GGA-PBEsol predicts that NbMn2Al [Fm-3m] (+0.5% biaxial strain in the (001) plane) has a total magnetic moment per atom of 0.5 μB per atom.
GGA-PBEsol gives SnNiAg₂ [Pm] an a-axis length of 5.192 Å, a unit-cell edge length b of 4.446 Å, a lattice constant c of 5.653 Å, a density of 10.00 g/cm3, a mean nearest-neighbour (NN) spacing of 2.688 Å and a lattice angle β of the conventional cell of 90.28 °.
MACE-MPA-0 (machine-learned potential) gives VZrN [Pmn2₁] (remark: without LO-TO splitting) a maximum zone-center phonon frequency (no LO-TO splitting) of 454 cm^-1.
GGA-PBEsol gives CrNbSe4 [Cmmm] (remark: doubtful) a maximum local spin moment of 2.452 μ_B.
LDA gives BaCaF2Cl2 [P4mm] (+1.6% uniaxial strain along [001]) an average lateral strain of -0.581 %.
PET-OMat-S (machine-learned potential) predicts that In₂Zr₃Sr₃N₂ [P4̄m2] has a minimum optical phonon frequency ω_min at the Γ point (imaginary modes negative) of -157.9 cm^-1.
PET-OMat-S (machine-learned potential) predicts that L12 Pd₃Pt has a cell volume per atom of 15 Å3/atom.
rev-vdW-DF2 predicts that PtNiSi2 [P4mm] (+2% uniaxial strain along [100]) has a calculated electronic band gap of 0.0 eV.
r²SCAN gives ordered CdHf₀.₅Zr₀.₅O₃ [Fm3̄m] a minimum optical phonon frequency ω_min at the Γ point (imaginary modes negative) of -308.8 cm^-1.
PET-OMat-S (machine-learned potential) gives Sc₅GaN₆ [P6̄m2] an elastic constant C44 of 119.5 GPa, a Poisson's ratio νH in the Hill approximation of 0.306, a polycrystalline longitudinal elastic wave velocity vl of 7.962 km/s, a polycrystalline transverse sound velocity of 4.212 km/s and a Debye temperature from elastic constants of 592.0 K.
LDA (VWN) predicts that Zr₂PbBaO₆ [I4̄2m] has a calculated electronic band gap of 3.2 eV.
rSCAN gives beta′-ZnCu a cell volume per atom of 12 Å3/atom. Measurements on it find a volume of 12.77 Å³/atom (diffraction).
GGA-PBEsol gives wurtzite GaN [P63mc] a density of 6.113 g/cm3, a mean nearest-neighbour (NN) spacing of 1.946 Å, an a-axis length of 3.183 Å, a lattice constant c of 5.185 Å and an average nearest-neighbor distance at the 4-coordinate Ga site of 1.947 Å. Experiment gives it a density of 6.1 g/cm³ (hexagonal, 293 K) and a = 3.189, c = 5.185 Å (wurtzite, 298 K).
HSE gives ZnPbSSe [P4/mmm] a calculated electronic band gap of 0.0 eV.
GGA-PBE predicts that Ni₅Fe₂Cu₃ [P4/mmm] has a density of 8.609 g/cm3, a mean nearest-neighbour (NN) spacing of 2.450 Å, an a-axis length of 2.937 Å and an average nearest-neighbor distance at the 14-coordinate Cu site of 2.633 Å.
GGA-PBE gives antifluorite Rb2S [Fm-3m] an a-axis length of 7.835 Å, a density of 2.803 g/cm3, a mean nearest-neighbour (NN) spacing of 3.393 Å, a minimum first-shell coordination distance d_min of S of 3.393 Å and a longest S–neighbour distance in the first coordination sphere of 3.393 Å. Experimentally, Rb2S (Fm-3m) has a = 7.65 Å and a density of 2.912 g/cm³ (given as specific gravity).
GGA-PBE gives ordered Ba₀.₅Sr₀.₅Bi₂O₆ [P2/m] a calculated lowest direct bandgap of 1.287 eV.
GGA-PBE predicts that PbHfCd₂O₆ [I4/m] has a density of 8.574 g/cm3, a mean nearest-neighbour (NN) spacing of 2.141 Å, an a-axis length of 5.797 Å, a lattice constant c of 8.144 Å and an average nearest-neighbor distance at the 6-coordinate Pb site of 2.169 Å.
GGA-PBE predicts that HgCsSb [P6₃/mmc] (remark: doubtful) has an elastic constant C13 of 6.14 GPa, an elastic constant C33 of 24.14 GPa and an elastic constant C44 of 7.64 GPa.
revPBE+D3(BJ) gives Ba8Sb4OH2 [I4/mmm] a calculated lowest direct bandgap of 0.610 eV.
GGA-PBE gives Hf₄CN₃ [C2/m] ((001) in-plane biaxial strain of +3%) a cell volume per atom of 12 Å3/atom.
GGA-PBEsol predicts that B1 calcium selenide (ε_[110] = +0.75%, uniaxial) (remark: doubtful) has a me* of 0.38 m₀.
PET-OMat-S (machine-learned potential) predicts that WSeO₆ [P2₁] has a cell volume per atom of 14 Å3/atom.
PBE+U predicts that MgCo3Ge2O8 [P-3m1] has a cell volume per atom of 11 Å3/atom.
GGA-PBE gives ordered CaMg₀.₅Zn₁.₅O₃ [R3] ((0001) in-plane biaxial strain of -1%) an a-axis length of 5.951 Å, a lattice constant c of 16.20 Å, a density of 3.975 g/cm3, a mean nearest-neighbour (NN) spacing of 2.021 Å, a minimum first-shell coordination distance d_min of Ca of 2.176 Å and a longest Ca–neighbour distance in the first coordination sphere of 2.514 Å.
GFN1-xTB (tight binding) predicts that SnGeSi₁₂ [R3m] ((0001) in-plane biaxial strain of +0.75%) has a cell volume per atom of 23 Å3/atom.
CHGNet 0.3.0 (machine-learned potential) gives ordered In₀.₃₇₅Al₀.₆₂₅Sb [Cm] ((010) in-plane biaxial strain of +1%) an elastic strain energy of 0.462 meV atom⁻¹ and a ⟨σ∥⟩ (tension positive) of 0.262 GPa.
SevenNet-l3i5 (machine-learned potential) predicts that NiRuGeSi [Pmn2₁] has a formation energy per atom of -0.4 eV atom⁻¹.
PET-OMat-S+D3(BJ) (machine-learned potential) predicts that CuLuNI [P3m1] has a bulk modulus of 80 GPa.
GGA-PBE predicts that ZnSiS₃ [R3c] (ε_[0001] = -1%, uniaxial) has an average lateral strain of 0.176 %.
PET-OMAD-S (machine-learned potential) predicts that WNb₂TaGe₄ [R3m] has a formation energy per atom of 0.1 eV atom⁻¹.
BLYP gives Al₂MgCGe [P3m1] (at p = 1.5 GPa) a N(E) within ~0.2 eV of EF of 0.156 states/eV per atom.